DFT results

GGA-PBEsol predicts that B substituting for Si (site 1 of 3) in Ge3Si3N8 (space group Pm) (1 in 6) has a lattice constant a of 7.772 Å, a lattice constant b of 2.967 Å, a lattice constant c of 7.770 Å, a mean distance from the doped site to its 4 nearest neighbours of 1.631 Å and a change in volume per atom of -2.275 %.
GGA-PBE predicts that rock-salt InN (space group Fm-3m) has a lattice constant a of 4.708 Å, a density of 8.198 g/cm³, a mean distance to the nearest neighbour of 2.354 Å and a shortest distance between two atoms of 2.354 Å. As measured, InN (wurtzite, P63mc) has a density of 6810 kg/m³ (300 K).
GGA-PBE predicts that LaRu2P2 (space group I4/mmm) has a lattice constant a of 4.045 Å and a lattice constant c of 10.87 Å. Measurements on it find a = 4.025, c = 10.662 Å (ThCr2Si2-type tetragonal, powder X-ray diffraction).
GGA-PBEsol gives As replacing Ge in ordered Ge$_{0.125}$Si$_{0.875}$ (space group Pmm2, No. 25) (sublattice concentration 1/4) a lattice constant a of 3.854 Å, a lattice constant b of 7.709 Å, a lattice constant c of 5.456 Å, a mean distance from the doped site to its 4 nearest neighbours of 2.422 Å and a change in volume per atom of -0.364 %.